DFT results

According to PBEsol, cubic ordered Ti0.5Zr0.5Al2 (F-43m) has a calculated band gap of 0.00 eV.

At the r2SCAN+rVV10 level, rhombohedral PbSb2S4 (R-3m) shows a calculated band gap of 0.72 eV. In the lab, PbSb2S4 (zinkenite, F5_6 orthorhombic, Pnma) shows a band gap of 1.38 eV (77 K, photoconductivity spectra).

According to HSE06, hexagonal Sc3Hf3MnTeSe (P-6) (↑↓↑↓ spin stacking of (10-10) planes) has a calculated band gap of 0.00 eV.

At the HSE06 level, Zr4PtCu (I422) (+2% biaxial strain in the (100) plane, other dimensions held) shows a calculated band gap of 0.00 eV.

According to rMS-RPBEl, hexagonal WVS2Se2 (P-6m2) has a calculated band gap of 0.00 eV.

According to HSE06, triclinic GaNbO4 (gallium niobate) (P1) has a calculated band gap of 4.12 eV.

According to MS2, monoclinic NbAs2 (niobium diarsenide) (C2/m) has a calculated band gap of 0.00 eV. Experimentally, it has a band gap of 0 eV (a metal, no gap).

According to PBEsol, tetragonal ordered NiGe0.5Si0.5 (P4/nmm) ((001) biaxial strain, ε_∥ = +3%, ε_⊥ = 0) has a calculated band gap of 0.00 eV.

At the GAM level, hexagonal CeCo3B2 (cerium cobalt boride) (P6/mmm) shows a calculated band gap of 0.00 eV. In experiments on it, the band gap is 0 eV (a metal, no gap).

At the HISS level, Mn3Fe2Co3 (Pmm2) shows a calculated band gap of 0.00 eV.

According to HSE06+D3, AgH4WNO4 (I-4) has a calculated band gap of 4.40 eV.

At the EV93 level, monoclinic InSbSe4 (P2/m) shows a calculated band gap of 0.00 eV.

According to HSE03+SOC, rhombohedral InGa3Al3As7 (indium gallium aluminum arsenide) (R3m) has a calculated band gap of 0.91 eV.

At the evGW0@r2SCAN level, rhombohedral S (R-3) (at 0.5 GPa) shows a calculated band gap of 4.08 eV. Experiment gives S (native sulfur, Fddd) at ambient pressure a band gap of 2.6 eV (approximate).

According to HSE06, trigonal NaIn2LaP2 (sodium indium lanthanum phosphide) (P-3m1) has a calculated band gap of 0.00 eV.

At the HSE06 level, monoclinic CoCu2Al4 intermetallic (C2/m) ((001) plane strained biaxially by +3%) shows a calculated band gap of 0.00 eV.

At the r2SCAN+SOC level, Hf5Pb (Cmmm) (on the lattice of Nb5Pb) shows a calculated band gap of 0.00 eV.

At the BEEF-vdW level, tetragonal Sn2Cd2S3Se (P4/mmm) shows a calculated band gap of 0.00 eV.

At the HSE06 level, tetragonal SrCu2SiS4 (P-42c) (at p = 4.5 GPa) shows a calculated band gap of 2.11 eV. As measured, SrCu2SiS4 (P3121) at ambient pressure has a band gap of 3.04 eV (powder, 295 K, diffuse reflectance).

According to r2SCAN+SOC, trigonal Ti3TaTl2C2 (titanium tantalum thallium carbide) (P3m1) (at p = 6 GPa) has a calculated band gap of 0.00 eV.

At the HSE06 level, orthorhombic LuPdAl intermetallic (Pnma) (uniaxially strained by +3% along [001]) shows a calculated band gap of 0.00 eV.

According to LDA, cubic HfAu4Zn intermetallic (F-43m) has a calculated band gap of 0.00 eV.

According to BEEF-vdW, tungsten bronze K2LaNb5O15 ((001) biaxial strain, ε_∥ = -3.6%, ε_⊥ = 0) has a calculated band gap of 2.04 eV.

According to r2SCAN, CoNiCu3 (Imm2) (+1.8% shear strain between [001] and [010]) has a calculated band gap of 0.00 eV.

According to r2SCAN+rVV10, rhombohedral RuPdGe2Si2 (R-3m) has a calculated band gap of 0.00 eV.

At the r2SCAN level, tetragonal WPd2Pt intermetallic (I4/mmm) ((001) biaxial strain, ε_∥ = +4.5%, ε_⊥ = 0) shows a calculated band gap of 0.00 eV.

At the HSE06 level, monoclinic Sr2BiNbO6 (strontium bismuth niobium oxide) (C2/m) shows a calculated band gap of 3.00 eV.

At the HLE17 level, orthorhombic Sc4AsSe3 (Cmmm) (uniaxial [010] strain of +3%, laterally clamped) shows a calculated band gap of 0.00 eV.

According to rSCAN, monoclinic SrRu2GeAs (Cm) has a calculated band gap of 0.00 eV.

At the HSE06 level, HfNiCuAl (P-3m1) shows a calculated band gap of 0.00 eV.

At the r2SCAN+rVV10 level, monoclinic Ti2TaS6 (titanium tantalum sulfide) (C2/m) shows a calculated band gap of 0.00 eV.

At the HSE06+D3 level, triclinic C9H7P3 (P-1) ((001) plane strained biaxially by +1%) shows a calculated band gap of 1.93 eV.